Calculated properties

At the PET-MAD-S 1.6 (machine-learned potential) level, CuO (space group No. 186) shows a stiffness matrix element C44 of 10.87 GPa, a Poisson's ratio ν_H in the Hill approximation of 0.458, a longitudinal wave speed c_L in a polycrystal of 5.468 km/s, a transverse elastic wave velocity in the polycrystal of 1.527 km/s and a Debye temperature Θ_D from the average sound velocity of 231.9 K. In the lab, CuO (C2/c) shows a Poisson's ratio of 0.31 (polycrystal, measured elastic data extrapolated to full density) and a Debye temperature of 390 K (calorimetric, low-temperature heat capacity).

At the PET-OMat-S (machine-learned potential) level, NaTiNI (space group No. 160) shows a stiffness matrix element C44 of 18.36 GPa, a Poisson's ratio ν_H in the Hill approximation of 0.277, a longitudinal wave speed c_L in a polycrystal of 4.632 km/s, a transverse elastic wave velocity in the polycrystal of 2.571 km/s and a Debye temperature Θ_D from the average sound velocity of 321.1 K.